First-principles data

BiSbSe₂Te, 2D sheet | DFT (PBEsol) | calculated maximum bandgap in the neighbourhood of the Fermi energy 0.818 eV | calculated E_gap (HOMO-LUMO) 0.818 eV
Cd₄Se₃S (P4̄3m, #215) | HSE06@PBE | calculated maximum bandgap in the neighbourhood of the Fermi energy 1.364 eV | calculated E_gap (HOMO-LUMO) 1.364 eV
GeSiO₄ (P2₁, #4), neutral interstitial lithium atom (Liᵢ), 24-atom cell | mBJ | calculated maximum bandgap in the neighbourhood of the Fermi energy 5.934 eV | calculated E_gap (HOMO-LUMO) 0.000 eV
CuAu-ordered Ga2PAs (P-4m2), neutral P vacancy, 32-atom cell | DFT (PBEsol) | calculated maximum bandgap in the neighbourhood of the Fermi energy 0.478 eV | calculated E_gap (HOMO-LUMO) 0.000 eV [expt.: undoped Ga2PAs (alloy, F-43m): band gap = 2.0 eV (300 K)]
Mo2SSe3 (P3m1), Sb substituting for Se (site 1 of 3), 1 in 12 | hybrid DFT (HSE06) | calculated maximum bandgap in the neighbourhood of the Fermi energy 0.723 eV | calculated E_gap (HOMO-LUMO) 0.000 eV
Ga₂Al₂P₃As (Pm, #6) | PBE0@PBE | calculated maximum bandgap in the neighbourhood of the Fermi energy 2.595 eV | calculated E_gap (HOMO-LUMO) 2.595 eV
Ba3SrNb2O9 (P-3m1), N substituting for O (6-fold site), 1 in 18 | DFT (PBEsol) | calculated maximum bandgap in the neighbourhood of the Fermi energy 1.716 eV | calculated E_gap (HOMO-LUMO) 0.000 eV
InAl₃As₄ (Amm2, #38) | DFT (LDA) | calculated maximum bandgap in the neighbourhood of the Fermi energy 0.833 eV | calculated E_gap (HOMO-LUMO) 0.833 eV
NaMgAs (P4/nmm, #129) | r2SCANh | calculated maximum bandgap in the neighbourhood of the Fermi energy 2.112 eV | calculated E_gap (HOMO-LUMO) 2.112 eV
Ge4SSe2Te (Pm) | PBE0@PBE | calculated maximum bandgap in the neighbourhood of the Fermi energy 1.553 eV | calculated E_gap (HOMO-LUMO) 1.553 eV
SiGe₅N₈ (Cc, #9) | PBE0@PBE | calculated maximum bandgap in the neighbourhood of the Fermi energy 4.947 eV | calculated E_gap (HOMO-LUMO) 4.947 eV
B4 MgO, magnesium-site gallium (Ga_Mg), 1 in 18 | DFT (PBE) | calculated maximum bandgap in the neighbourhood of the Fermi energy 2.833 eV | calculated E_gap (HOMO-LUMO) 0.000 eV [expt.: undoped MgO (cubic, Fm-3m): band gap = 7.5 eV]
CdHgZnTe₃ (P3m1, #156), neutral tellurium vacancy (V_Te) (next to 3 Hg and 1 Zn), 24-atom cell | HSE06@PBE | calculated maximum bandgap in the neighbourhood of the Fermi energy 1.482 eV | calculated E_gap (HOMO-LUMO) 1.482 eV
GaAl₄As₅ (Cm, #8), aluminum-site cadmium (Cd_Al) (site 4 of 4), 1 in 20 | DFT (r2SCAN) | calculated maximum bandgap in the neighbourhood of the Fermi energy 1.702 eV | calculated E_gap (HOMO-LUMO) 0.000 eV
MgHgS2 (R3m), neutral S vacancy (next to 1 Hg and 3 Mg), 28-atom cell | DFT (PBE) | calculated maximum bandgap in the neighbourhood of the Fermi energy 1.232 eV | calculated E_gap (HOMO-LUMO) 1.232 eV
GeSi₂N₄ (Pm, #6) | HSE06@PBE | calculated maximum bandgap in the neighbourhood of the Fermi energy 5.215 eV | calculated E_gap (HOMO-LUMO) 5.215 eV
Al3B5N8 (Cm), Ge substituting for Al (site 1 of 3), 1 in 6 | hybrid DFT (HSE06) | calculated maximum bandgap in the neighbourhood of the Fermi energy 2.122 eV | calculated E_gap (HOMO-LUMO) 1.040 eV | total spin magnetic moment of the cell 1 μ_B | maximum site-projected spin moment 0.192 μ_B
monoclinic La₂SiO₅ | DFT (PBEsol) | calculated maximum bandgap in the neighbourhood of the Fermi energy 4.585 eV | calculated E_gap (HOMO-LUMO) 4.585 eV [expt.: optical gap = 4.94 eV (undoped, indirect Tauc plot, diffuse reflectance)]
HfZr₃O₈ (I4̄2m, #121), neutral zirconium vacancy (V_Zr) (site 1 of 2), 24-atom cell | DFT (LDA) | calculated maximum bandgap in the neighbourhood of the Fermi energy 3.665 eV | calculated E_gap (HOMO-LUMO) 0.000 eV
monoclinic NaOH (P21/m), neutral O interstitial, 24-atom cell | HSE06@PBE | calculated maximum bandgap in the neighbourhood of the Fermi energy 2.610 eV | calculated E_gap (HOMO-LUMO) 1.386 eV | total spin magnetic moment of the cell 2 μ_B | maximum site-projected spin moment 0.649 μ_B
wurtzite AlN (P63mc) | DFT (PBEsol) | calculated maximum bandgap in the neighbourhood of the Fermi energy 4.128 eV | calculated E_gap (HOMO-LUMO) 4.128 eV [expt.: band gap = 6.2 eV (2H, 300 K)]
ilmenite-type ZnTiO₃ (R3̄, #148), neutral oxygen vacancy (V_O), 40-atom cell | HSEsol (remark: doubtful) | calculated maximum bandgap in the neighbourhood of the Fermi energy 2.250 eV [expt.: undoped ZnTiO3 (R-3): band gap = 3.1 eV]
monoclinic LaTaO₄ (P2₁/c, #14) | HSE06@PBE | calculated maximum bandgap in the neighbourhood of the Fermi energy 5.419 eV | calculated E_gap (HOMO-LUMO) 5.419 eV
Cd₃ZnS₄ (P3m1, #156), neutral interstitial zinc (Znᵢ), under -2.4% of biaxial strain in the (0001) plane (on the ordered crystal's own axes), 32-atom cell | HSE06@PBE | calculated maximum bandgap in the neighbourhood of the Fermi energy 0.821 eV | calculated E_gap (HOMO-LUMO) 0.821 eV
InGaAl2O6 (R3), N substituting for O (site 1 of 2), 16.7% N | DFT (PBEsol) | calculated maximum bandgap in the neighbourhood of the Fermi energy 2.008 eV | calculated E_gap (HOMO-LUMO) 0.204 eV
InGa₂PAs₂ (P3m1, #156) | DFT (r2SCAN) | calculated maximum bandgap in the neighbourhood of the Fermi energy 0.516 eV | calculated E_gap (HOMO-LUMO) 0.516 eV
Rb3KH2F2 (I4/mmm), neutral F vacancy, 32-atom cell | HSEsol | calculated maximum bandgap in the neighbourhood of the Fermi energy 2.580 eV | calculated E_gap (HOMO-LUMO) 1.107 eV | total spin magnetic moment of the cell 1 μ_B | maximum site-projected spin moment 0.015 μ_B
InAlN2 (P3m1) | HSE06+D3(BJ) | calculated maximum bandgap in the neighbourhood of the Fermi energy 1.303 eV | calculated E_gap (HOMO-LUMO) 1.303 eV [expt.: Al0.5In0.5N (alloy, wurtzite, P63mc): optical gap = 2.56 eV (film, sputtered on sapphire, degenerate n-type 10^20-10^21 cm-3, Burstein-Moss shifted)]
ScGa2AlN4 (P-42m), Pb substituting for Ga, 1 in 8 | hybrid DFT (HSE06) | calculated maximum bandgap in the neighbourhood of the Fermi energy 1.801 eV | calculated E_gap (HOMO-LUMO) 0.479 eV | total spin magnetic moment of the cell 0.988 μ_B | maximum site-projected spin moment 0.149 μ_B
2H-WSe₂, selenium-site arsenic (As_Se), under +4.5% of biaxial strain in the (0001) plane, 1 in 16 | DFT (PBE) | calculated maximum bandgap in the neighbourhood of the Fermi energy 0.266 eV | calculated E_gap (HOMO-LUMO) 0.000 eV [expt.: undoped WSe2 (2H, P63/mmc): band gap = 1.2 eV]
Cd₃ZnSe₄ (P4̄3m, #215), selenium-site sulfur (S_Se), 1 in 16 | DFT (PBEsol) | calculated maximum bandgap in the neighbourhood of the Fermi energy 0.615 eV | calculated E_gap (HOMO-LUMO) 0.615 eV
Ge2SSe (Pmn21) | DFT (LDA) | calculated maximum bandgap in the neighbourhood of the Fermi energy 0.777 eV | calculated E_gap (HOMO-LUMO) 0.777 eV [expt.: Ge2SSe (alloy, Pnma): band gap = 1.38 eV (polarised absorption and photoreflectance)]